DFT results

Formula; Symmetry; System; Theory; Remark; Result; experimental value
ZnPbTe₂; P-4m2; -; HSE; -; calculated band gap 0.83 eV; -
NaMgSb; F-43m; -; WC; -; lowest optical phonon at the zone centre (negative if imaginary) 182.1 cm⁻¹; -
manganese disilicide (MnSi₂); P6₄22; -; PET-OMat-S (machine-learned potential); -; volume 11.7 Å³ per atom; -
Hf₂Ru; P4/mmm; -; optB86b-vdW; -; energy of formation -0.51 eV per atom; -
ordered W₀.₅Mo₀.₅; P2₁/m; -; LDA (VWN); doubtful: it includes the strain energy of another functional's geometry; energy relative to the Cmmm structure 0.68 meV/atom; -
TiRu₂; Cmcm; -; MACE-MPA-0 (machine-learned potential); -; energy of formation -0.29 eV per atom; -
C15 TiCo₂; -; +1% isotropic strain within the (110) plane; HSE12; without LO-TO splitting; top optical phonon 390 cm⁻¹; -
HfCuSn; P-6m2; -; GGA-PBEsol; doubtful; "resistivity from phonons at 300 K (in the basal plane) 73.28 μΩ cm; resistivity from phonons at 300 K (along c) 61.90 μΩ cm; electron-phonon coupling constant λ 0.271; electrons' mean free path at 300 K 5.672 nm"; -
Ta2Nb2AsN3; Pmm2; -1.6% biaxial strain in the (001) plane; MACE-MPA-0 (machine-learned potential); doubtful: it relaxed to a cell whose proportions differ from the given one's by over 8%; "energy relative to the unstrained cell 7.785 meV/atom; mean in-plane stress, positive in tension -6.186 GPa"; -
C-type lutetium disilicate; -; +1.5% isotropic strain within the (100) plane; PBEsol+D3(BJ); -; "energy relative to the unstrained cell 3.258 meV/atom; mean in-plane stress, positive in tension 2.820 GPa"; -
ordered Sr₀.₂₅Ca₀.₇₅Te₀.₂₅S₀.₇₅; Amm2; -; PET-MAD-S 1.6 (machine-learned potential); -; "transverse speed of sound in a polycrystal 3.176 km/s; elastic Debye temperature 351.0 K"; -
Ca₂AgGa; Fm-3m; -; OFR2; -; "density of states within about 0.2 eV of the Fermi level 0.627 states/eV per atom; mean Fermi velocity 6.425 10⁵ m/s"; -
AgAlSnS₄; I-4; fixed AgAlSnSe₄ cell; DSH; -; calculated band gap 3.15 eV; -
Ca₄LaB₃O₁₀; Cm; 7.5 GPa; r²SCAN; -; "lowest optical phonon at the zone centre (negative if imaginary) 33.36 cm⁻¹; mean electronic relative permittivity 3.112; long-wavelength refractive index (mean over directions) 1.764"; -
LaYSc2Au4Ga4; C2/m; -; r²SCAN; -; "density 9.424 g/cm³; mean distance to the nearest neighbour 2.745 Å; lattice constant a 16.17 Å; lattice constant b 4.445 Å; lattice constant c 7.723 Å; β of the conventional cell 118.5 °"; -
HfTiRuPtSb₂; Cc; -; r²SCAN; doubtful; static permittivity 25.0; -
PtAl₇; C2/m; -; EAM (force field); -; lowest optical phonon at the zone centre (negative if imaginary) 96.84 cm⁻¹; -
ScInO₃; R-3; -; PET-MAD-S 1.6 (machine-learned potential); -; "elastic constant C44 80.34 GPa; Poisson's ratio (Hill average) 0.314; longitudinal speed of sound in a polycrystal 7.125 km/s; transverse speed of sound in a polycrystal 3.713 km/s; elastic Debye temperature 537.4 K"; -
RbCdClBr2; P21/m; +1.5% biaxial strain in the (001) plane, other dimensions held; r²SCAN; -; "energy relative to the unstrained cell 1.664 meV/atom; mean in-plane stress, positive in tension 0.521 GPa"; -
AlB2PAs2; Imm2; -; DFT-LDA; -; hole mass (harmonic mean over directions) 0.258 m_e; -
InZr2N3; C2/m; -; HISS; -; density of states within about 0.4 eV of the Fermi level 0.150 states/eV per atom; -
LiLa2AuO2Te2; P-4m2; +0.75% biaxial strain in the (001) plane; GGA-PBEsol; doubtful; "mean electronic relative permittivity 8.842; long-wavelength refractive index (mean over directions) 2.974"; -
Sr2CuO2I; R-3m; -; DD-PBE0; -; calculated band gap 4.77 eV; -
BaSrGa; F-43m; -; PET-MAD-S 1.6 (machine-learned potential); -; bulk modulus 16 GPa; -
Ca₃Zn₃BiP₂H₃; R3; -; r²SCAN; -; static permittivity 19.1; -
NaMg4Sb3; R-3m; -; GGA-PBEsol; -; mean electron mass 0.27 electron masses; -
In₄LaY; F-43m; -; r²SCAN; doubtful; volume 26.2 Å³ per atom; -
Ag₃Ga; Pm-3m; -0.8% isotropic strain within the (111) plane; PET-OMat-S (machine-learned potential); -; volume 17.4 Å³ per atom; -
delta-TaNO; -; (001) biaxial strain, ε_∥ = +1.5%, ε_⊥ = 0; B3LYP; -; calculated smallest direct gap 2.922 eV; unstrained TaNO (C2/m): smallest direct gap 2.59 eV (powder, optical)
RuPt₂; P-3m1; -; r²SCAN; -; "elastic constant C13 192.9 GPa; elastic constant C33 472.0 GPa; elastic constant C44 101.8 GPa; Poisson's ratio (Hill average) 0.330; longitudinal speed of sound in a polycrystal 4.877 km/s; transverse speed of sound in a polycrystal 2.458 km/s"; -
Cu3Au-type MnPt₃; -; (110) biaxial strain, ε_∥ = +1.6%, ε_⊥ = 0; WC; -; net moment 1.07 μB per atom; unstrained MnPt3 (Pm-3m): saturation moment per atom 1.01 μB
ordered Hf₀.₅Ti₀.₅TaN; Pm; -; optB88-vdW; -; calculated band gap 0.00 eV; -